First-principles data

1. monoclinic Hf2PdSi2 (C2/m): PBEsol density of states N(E) averaged over approximately E_F ± 0.2 eV 0.404 states/eV per atom
2. tetragonal Zr5Cu3 (P4/mmm): PBEsol density of states N(E) averaged over approximately E_F ± 0.2 eV 0.790 states/eV per atom, VRH shear modulus G 43.51 GPa, isotropic Young's modulus in the Voigt–Reuss–Hill (VRH) scheme 116.5 GPa, stiffness matrix element C11 170.7 GPa, stiffness matrix element C12 86.13 GPa, stiffness matrix element C13 103.6 GPa
3. Zr2STe3 (Pm): r2SCAN+rVV10 density of states N(E) averaged over approximately E_F ± 0.2 eV 0.136 states/eV per atom
4. orthorhombic Cr3Al2B2 (Cmmm): r²SCAN (remark: not the ground state) density of states N(E) averaged over approximately E_F ± 0.2 eV 0.352 states/eV per atom, spin polarization near the Fermi level -60.07 %, maximum local spin moment 2.584 Bohr magnetons
5. orthorhombic trinickel aluminide (Cmmm): PBEsol density of states N(E) averaged over approximately E_F ± 0.2 eV 0.903 states/eV per atom
6. hexagonal Zr2S (P63/mmc), at 5 GPa: HSE06 density of states N(E) averaged over approximately E_F ± 0.2 eV 0.296 states/eV per atom
7. tetragonal RhAl5 (P4/mmm): HSE06 density of states N(E) averaged over approximately E_F ± 0.2 eV 0.283 states/eV per atom
8. trigonal V2Cu (P-3m1): HSE06 density of states N(E) averaged over approximately E_F ± 0.2 eV 0.619 states/eV per atom
9. tetragonal Ti2Nb2MoNi (P4mm), +3% biaxial strain in the (110) plane, other dimensions held: HSE06 density of states N(E) averaged over approximately E_F ± 0.2 eV 0.784 states/eV per atom
10. tetragonal NbSiSe (P4/nmm), -0.8% biaxial strain in the (001) plane: SOGGA density of states N(E) averaged over approximately E_F ± 0.2 eV 0.446 states/eV per atom
11. monoclinic Ni4Au2Ag3 (C2/m), on the lattice of Pd4Au2Ag3: PBEsol (remark: doubtful) density of states N(E) averaged over approximately E_F ± 0.2 eV 1.342 states/eV per atom
12. rhombohedral Sn5Ge2Si3 (R3m): r²SCAN density of states N(E) averaged over approximately E_F ± 0.2 eV 0.065 states/eV per atom
13. hexagonal Y3AuZn2Al3 (P-62m), on the lattice of Y3NiZn2Al3: PBEsol density of states N(E) averaged over approximately E_F ± 0.2 eV 0.463 states/eV per atom
14. NiAs-type niobium(II) sulfide, at 5 GPa: HSE06 density of states N(E) averaged over approximately E_F ± 0.2 eV 0.524 states/eV per atom, mean Fermi speed 6.735 10⁵ m/s
15. cubic niobium(IV) carbide (F-43m): TPSS density of states N(E) averaged over approximately E_F ± 0.2 eV 0.471 states/eV per atom, mean Fermi speed 5.601 10⁵ m/s
16. cubic tetramanganese nitride (Pm-3m), +0.8% uniaxial strain along [111]: LDA density of states N(E) averaged over approximately E_F ± 0.2 eV 0.927 states/eV per atom, spin polarization near the Fermi level 55.08 %, maximum local spin moment 2.636 Bohr magnetons, E(ε) − E(0) 0.779 meV atom⁻¹, σ_uniaxial (tensile > 0) 3.183 GPa; vs expt.: unstrained Mn4N (Pm-3m): ordered moment = 3.9 μB (for Mn, corner Mn site)
17. hexagonal ZrRuSi (P-62m), +3% uniaxial strain along [11-20]: PBEsol density of states N(E) averaged over approximately E_F ± 0.2 eV 0.494 states/eV per atom, E(ε) − E(0) 11.06 meV atom⁻¹, σ_uniaxial (tensile > 0) 7.520 GPa
18. rhombohedral Pt2Co4Pd (R3m): PBEsol (remark: doubtful: the average over energy may be far from the value at the Fermi level itself, and can even change the other way) density of states N(E) averaged over approximately E_F ± 0.2 eV 1.081 states/eV per atom
19. cubic uranium monoarsenide (Fm-3m): TASK density of states N(E) averaged over approximately E_F ± 0.2 eV 2.127 states/eV per atom, mean Fermi speed 1.185 10⁵ m/s, spin polarization near the Fermi level 88.45 %, maximum local spin moment 2.489 Bohr magnetons; vs expt.: ordered moment = 2.2 μB (for U)
20. Ni2Ag2Cu3Al3 (Cm): r²SCAN density of states N(E) averaged over approximately E_F ± 0.2 eV 0.372 states/eV per atom
21. InGaAsSb (P3m1): LDA density of states N(E) averaged over approximately E_F ± 0.2 eV 0.118 states/eV per atom
22. tetragonal HfFeBC (P4/nmm), +4.5% biaxial strain in the (001) plane, other dimensions held: PBEsol (remark: not the ground state) density of states N(E) averaged over approximately E_F ± 0.2 eV 0.393 states/eV per atom, spin polarization near the Fermi level -52.58 %, maximum local spin moment 1.420 Bohr magnetons, magnetocrystalline anisotropy energy E_MCA (positive favors an easy axis) 0.064 meV atom⁻¹, MAE density (easy axis if positive) 0.915 MJ/m³, orbital contribution to the magnetic moment of the most magnetic element 0.051 Bohr magnetons
23. cubic TaRuCu4 (F-43m): PBEsol density of states N(E) averaged over approximately E_F ± 0.2 eV 0.631 states/eV per atom, VRH shear modulus G 87.42 GPa, isotropic Young's modulus in the Voigt–Reuss–Hill (VRH) scheme 232.3 GPa, stiffness matrix element C11 370.1 GPa, stiffness matrix element C12 154.2 GPa, stiffness matrix element C44 75.88 GPa
24. tetragonal Ti5W4Al (P4/mmm): r2SCAN+SOC density of states N(E) averaged over approximately E_F ± 0.2 eV 1.188 states/eV per atom
25. hexagonal Co3Ni (P-6m2), at 16 GPa: WC density of states N(E) averaged over approximately E_F ± 0.2 eV 0.922 states/eV per atom, mean Fermi speed 3.118 10⁵ m/s, spin polarization near the Fermi level -63.80 %, maximum local spin moment 1.595 Bohr magnetons, orbital contribution to the magnetic moment of the most magnetic element 0.070 Bohr magnetons
26. tetragonal neodymium copper oxide (I4/mmm), at 3 GPa: r²SCAN density of states N(E) averaged over approximately E_F ± 0.2 eV 0.449 states/eV per atom, spin polarization near the Fermi level 82.84 %, maximum local spin moment 2.580 Bohr magnetons; vs expt.: Nd2CuO4 (I4/mmm) at ambient pressure: ordered moment = 1.3 μB (for Nd, 0.4 K, neutron diffraction)
27. tetragonal LaPt2Al2 (P4/nmm): r²SCAN density of states N(E) averaged over approximately E_F ± 0.2 eV 0.745 states/eV per atom
28. tetragonal Cr3Re4 (I4/mmm), +2.25% shear strain between [100] and [001]: MS2 density of states N(E) averaged over approximately E_F ± 0.2 eV 0.915 states/eV per atom
29. Rb2PdPtO4 (Amm2): PBEsol density of states N(E) averaged over approximately E_F ± 0.2 eV 0.774 states/eV per atom
30. orthorhombic Ni3Pd (Imm2): PBEsol density of states N(E) averaged over approximately E_F ± 0.2 eV 1.953 states/eV per atom, mean Fermi speed 1.914 10⁵ m/s, spin polarization near the Fermi level -82.70 %, maximum local spin moment 0.688 Bohr magnetons
31. orthorhombic ZrNbSiGe (Pmmm), +1% biaxial strain in the (100) plane: r²SCAN density of states N(E) averaged over approximately E_F ± 0.2 eV 0.535 states/eV per atom, mean Fermi speed 5.647 10⁵ m/s, E(ε) − E(0) 2.070 meV atom⁻¹, average in-plane normal stress (+ tensile, − compressive) 2.002 GPa
32. Zr2NbWN4 (C2/m): LDA density of states N(E) averaged over approximately E_F ± 0.2 eV 0.326 states/eV per atom